Simulation summary

We ran PBE on CrFeCoSi in F-43m (remark: doubtful) and found that its unit-cell edge length a is 5.642 Å, its density is 7.205 g/cm3, its mean nearest-neighbour (NN) spacing is 2.443 Å and its minimum interatomic distance is 2.443 Å. We ran r2SCAN on Ge2AlSi13 in P1 (intermediate pair configuration) and found that its unit-cell edge length a is 8.692 Å, its unit-cell parameter b is 8.746 Å, its lattice parameter c is 10.31 Å and its shortest Al–Al distance is 3.749 Å. We ran r2SCAN on SiSn in Imm2 and found that its unit-cell edge length a is 4.210 Å, its unit-cell parameter b is 4.256 Å, its lattice parameter c is 18.10 Å, its density is 4.508 g/cm3, its mean nearest-neighbour (NN) spacing is 2.547 Å and its minimum pair distance r_min (H atoms omitted) is 2.448 Å. In experiments on HfNBr (Pmmn), a = 3.561, b = 4.117, c = 8.644 Å (diffraction, on the paper's own axes). We ran PBE+D3(BJ) on alpha-hafnium nitride bromide and found that its unit-cell edge length a is 3.561 Å, its unit-cell parameter b is 4.117 Å, its lattice parameter c is 8.638 Å, its density is 7.145 g/cm3, its mean nearest-neighbour (NN) spacing is 2.332 Å and its average layer-to-layer distance is 8.638 Å. As measured, Zr2InC (P63/mmc) has a = 3.34, c = 14.91 Å (MAX phase). When Zr2InC MAX phase in P63/mmc is calculated with PBEsol, the unit-cell edge length a is 3.328 Å and the lattice parameter c is 14.93 Å. When Ti substituting for Hf (site 1 of 3) in Hf3SSe5 in P3m1 (1 in 12) is calculated with PBE+D3(BJ), the unit-cell edge length a is 3.687 Å, the lattice parameter c is 18.00 Å, the average distance from the dopant site to its 6 nearest neighbors is 2.534 Å and the volume change per atom is -1.189 %. In experiments on Ge3N4 (rhombohedral, R-3), the density is 5.25 g/cm³ (pycnometry). When trigermanium tetranitride in I-43d is calculated with PBEsol, the unit-cell edge length a is 6.812 Å, the density is 5.755 g/cm3, the mean nearest-neighbour (NN) spacing is 1.849 Å and the average distance from Ge to its 4 nearest neighbors is 1.849 Å. When a vanadium-on-germanium substitution in NaLiGeTeO6 in R3 (1 in every 4 substituted) is calculated with r2SCAN, the unit-cell edge length a is 5.087 Å, the lattice parameter c is 15.33 Å, the average distance from the dopant site to its 6 nearest neighbors is 1.939 Å and the volume change per atom is 0.424 %. In experiments on AlN (Fm-3m), a = 4.045 Å (rock-salt (B1), X-ray powder diffraction). In experiments on AlN (point group 6mm, P63mc), the density is 3.26 g/cm³. When AlN in Fm-3m is calculated with PBE, the unit-cell edge length a is 4.078 Å, the density is 4.015 g/cm3, the mean nearest-neighbour (NN) spacing is 2.039 Å and the minimum interatomic distance is 2.039 Å. When LaYGeI2 in R3m is calculated with PBE+D3(BJ), the unit-cell edge length a is 4.311 Å, the lattice parameter c is 31.72 Å, the density is 5.408 g/cm3, the mean nearest-neighbour (NN) spacing is 3.057 Å and the average layer-to-layer distance is 10.57 Å. We ran r2SCAN on an indium-on-silicon substitution (site 2 of 8) in SnGe3Si8 in P1 (1 in every 16 substituted) and found that its unit-cell edge length a is 3.924 Å, its unit-cell parameter b is 6.562 Å, its lattice parameter c is 10.57 Å, its average distance from the dopant site to its 4 nearest neighbors is 2.564 Å and its volume change per atom is 2.260 %. When a niobium-on-zirconium substitution (next to 3 C and 3 N) in ScZr2CN2 in P3m1 (12.5% Nb-doped) is calculated with PBEsol, the unit-cell edge length a is 3.224 Å, the lattice parameter c is 7.880 Å, the average distance from the dopant site to its 6 nearest neighbors is 2.254 Å and the volume change per atom is -1.274 %. We ran PBE on Li4MoFe3P4 in Amm2 and found that its unit-cell edge length a is 3.691 Å, its unit-cell parameter b is 7.503 Å and its lattice parameter c is 12.32 Å. We ran PBE+D3(BJ) on a bromine-on-tellurium substitution (next to 1 Pt and 2 Ti) in TiPtSe2Te2 in Pm (1 in every 8 substituted) and found that its unit-cell edge length a is 5.957 Å, its unit-cell parameter b is 3.716 Å, its lattice parameter c is 6.184 Å, its average distance from the dopant site to its 3 nearest neighbors is 2.798 Å and its volume change per atom is 0.412 %. When K2TaNbO6 in P4/mmm is calculated with PBEsol, the unit-cell edge length a is 5.640 Å, the lattice parameter c is 3.988 Å, the density is 5.864 g/cm3, the mean nearest-neighbour (NN) spacing is 2.159 Å and the average distance from K to its 12 nearest neighbors is 2.820 Å. We ran PBE+D3(BJ) on a bromine-on-tellurium substitution (site 3 of 6) in Bi3SbTe6 in Cm (1 in every 18 substituted) and found that its unit-cell edge length a is 7.639 Å, its unit-cell parameter b is 4.402 Å, its lattice parameter c is 19.87 Å, its average distance from the dopant site to its 3 nearest neighbors is 3.108 Å and its volume change per atom is -0.004 %.